Calculated properties

| Crystal | Space group | System | experiment | Theory | Remark | Result |
|---|---|---|---|---|---|---|
| Ca2SnO4 (calcium orthostannate) | Pbam | at 3 GPa | - | GGA-PBEsol | without LO-TO splitting | highest Γ-point phonon frequency 612 cm^-1 |
| YInGe2O7 | C2 | - | - | r²SCAN+D3(BJ) | - | ΔE_f -2.37 eV/atom |
| Cu2Ga2SSe3 | C2 | - | - | SevenNet-0 (machine-learned potential) | without LO-TO splitting | highest Γ-point phonon frequency 283 cm^-1 |
| Cu3GeS4 | I-42m | - | Cu3GeS4 (C2/c): volume 28.57 Å³/atom (296 K, diffraction) | rev-vdW-DF2 | - | average volume per atom 18.5 A^3/atom |
| NaBO2 (sodium metaborate) | C2/c | - | NaBO2 (R-3c): refractive index 1.57 (at 589 nm, middle principal value) | HSE06+BSE | - | E_b (lowest direct exciton) 1.357 eV; index of refraction n at a wavelength of 589 nm accounting for electron-hole attraction 1.597 |
| HfZr2Co3Zn3In3 | Imm2 | +0.5% biaxial strain in the (001) plane | - | r²SCAN | - | average volume per atom 16.1 A^3/atom |
| La2Pt4ZnAg3 | C222 | +1% biaxial strain in the (100) plane | - | r²SCAN | - | electronic DOS in a window of about ±0.2 eV centered on the Fermi energy 0.328 states/eV per atom; E_strained − E_unstrained 2.172 meV atom⁻¹; average in-plane normal stress (+ tensile, − compressive) 1.667 GPa |
| SnPb3S3Se | R3m | - | - | HSE | - | ΔE_f -0.52 eV/atom |
| InAl4AsSb4 | R3m | - | - | r²SCAN | - | lattice parameter along the a axis 4.352 Å; c 53.37 Å; crystallographic density D_x 4.466 g cm⁻³; average nearest-neighbour interatomic distance 2.629 Å; shortest bond length from Sb to its first coordination sphere 2.655 Å; longest Sb bond length in the first coordination shell 2.818 Å |
| CsLuTe2 | R-3m | - | - | PET-OMAD-S+D3(BJ) (machine-learned potential) | - | frequency of the lowest Γ-point optical mode (negative values denote imaginary frequencies) 56.82 cm^-1 |
| Mn2IrIn | F-43m | - | - | PET-OMat-S (machine-learned potential) | not the ground state | VRH shear modulus G 32.94 GPa; Young's modulus E in the Hill approximation 93.30 GPa; stiffness matrix element C11 196.0 GPa; stiffness matrix element C12 180.5 GPa; stiffness matrix element C44 76.54 GPa; Poisson's ratio ν_H in the Hill approximation 0.416 |
| Hf2ZrTiN2 | Amm2 | - | - | GGA-PBEsol | - | average volume per atom 14.5 A^3/atom |
| Cs2GeP2 | Ibam | - | - | PET-MAD-S 1.6 (machine-learned potential) | without LO-TO splitting | highest Γ-point phonon frequency 354 cm^-1 |
| LaCu2Ga3 | P6/mmm | - | - | OFR2 | - | ΔE_f -0.46 eV/atom |
| AlB3N4 | Cm | +0.8% uniaxial strain along [100] | - | RS-DDH | - | theoretical energy gap 4.28 eV |
| half-Heusler TiIrAs | F-43m | -0.5% biaxial strain in the (001) plane | - | PBE0 | - | theoretical energy gap 2.26 eV |
| K6PbGeSe6 | Cm | - | - | r²SCAN | doubtful | harmonic mean of the directional hole effective masses 0.796 m₀ |
| KRbBi2S4 | C2 | - | - | optB86b-vdW | - | harmonic mean of the directional hole effective masses 2.863 m₀ |
| PdPt2Sb2 | R-3m | -1% uniaxial strain along [1-100] | - | r²SCAN+SOC | - | theoretical energy gap 0.00 eV |
| CuIrGa2 | Fm-3m | - | - | PET-OMAD-S (machine-learned potential) | - | frequency of the lowest Γ-point optical mode (negative values denote imaginary frequencies) 73.52 cm^-1 |
| Nb8TeSe3 | I4mm | - | - | rVV10 | - | bulk modulus K 70 GPa |
| half-Heusler HfPtGe | - | - | - | GGA-PBEsol | - | ΔE_f -0.98 eV/atom |
| MgHg6Te7 | R3m | - | - | BEEF-vdW | - | frequency of the lowest Γ-point optical mode (negative values denote imaginary frequencies) 11.58 cm^-1 |
| Ti3Ru | Immm | -2% biaxial strain in the (001) plane | - | r²SCAN | - | lattice parameter along the a axis 3.037 Å; cell length b 4.395 Å; c 9.158 Å; crystallographic density D_x 6.648 g cm⁻³; average nearest-neighbour interatomic distance 2.609 Å; shortest bond length from Ti to its first coordination sphere 2.589 Å |
| TiTaMo2 | Pmmm | - | - | r²SCAN+SOC | - | electronic DOS in a window of about ±0.2 eV centered on the Fermi energy 1.097 states/eV per atom; mean carrier speed at the Fermi energy 4.678 10⁵ m/s |
| Zr2SiGeO8 | I-4m2 | - | - | r²SCAN | - | average volume per atom 11.4 A^3/atom |
| Pt2CuGa | Fmmm | - | - | r²SCAN | - | average volume per atom 13.9 A^3/atom |
| Li2TlGaTe4 | I-4 | +2% uniaxial strain along [001] | - | r²SCAN | - | frequency of the lowest Γ-point optical mode (negative values denote imaginary frequencies) 40.98 cm^-1; relative permittivity ε_r (electronic contribution, averaged over directions) 7.843; direction-averaged n(0) 2.800 |
| Fe3Si | Fm-3m | -0.8% uniaxial strain along [001] | - | PET-OMat-S (machine-learned potential) | without LO-TO splitting | highest Γ-point phonon frequency 339 cm^-1 |
| CuAlSe2 (copper aluminum diselenide) | P4_2/m | - | CuAlSe2 (chalcopyrite, I-42d): band gap 2.67 eV (298 K) | evGW@r²SCAN | - | theoretical energy gap 4.05 eV |
| Mg3HgTe4 | P-43m | at 2 GPa | - | r²SCAN | - | average volume per atom 32.6 A^3/atom |
| CuAgB2Se4 | P-1 | - | - | r²SCAN+SOC | doubtful: it includes the strain energy of another functional's geometry | ΔH_mix relative to CuBSe2 (C2/m) and AgBSe2 (C2/m) -4.009 meV atom⁻¹ |